Simulation summary

[DFT (r2SCAN)] rock-salt strontium oxide in Fm-3m, cubic: lattice thermal conductivity along the a axis at 300 K from the Boltzmann transport equation with r2SCAN = 13.41 W/mK, BTE-calculated b-direction phonon thermal conductivity κph at 300 K in r2SCAN = 13.41 W/mK, c-axis lattice thermal conductivity at 300 K from the Boltzmann transport equation with r2SCAN = 13.41 W/mK, phonon MFP at 50% of cumulative κL at 300 K from the Boltzmann transport equation with r2SCAN = 100.4 nm, r2SCAN-BTE orientationally averaged lattice thermal conductivity at 300 K in the isotopically pure limit = 13.46 W/mK, four-phonon contribution to the total scattering rate of heat-carrying phonons at 300 K (BTE, r2SCAN) = 12.0 % [experimental value: thermal conductivity 0.12 W/(cm K) (rocksalt, 298 K), thermal conductivity 10 W/(m K) (300 K)]
[DFT (r2SCAN)] Cd3Zr2O7 in Cmc2_1, orthorhombic: lattice thermal conductivity along the a axis at 300 K from the Boltzmann transport equation with r2SCAN = 1.90 W/mK, BTE-calculated b-direction phonon thermal conductivity κph at 300 K in r2SCAN = 2.12 W/mK, c-axis lattice thermal conductivity at 300 K from the Boltzmann transport equation with r2SCAN = 2.27 W/mK, phonon MFP at 50% of cumulative κL at 300 K from the Boltzmann transport equation with r2SCAN = 9.4 nm, r2SCAN-BTE orientationally averaged lattice thermal conductivity at 300 K in the isotopically pure limit = 2.10 W/mK, four-phonon contribution to the total scattering rate of heat-carrying phonons at 300 K (BTE, r2SCAN) = 28.8 %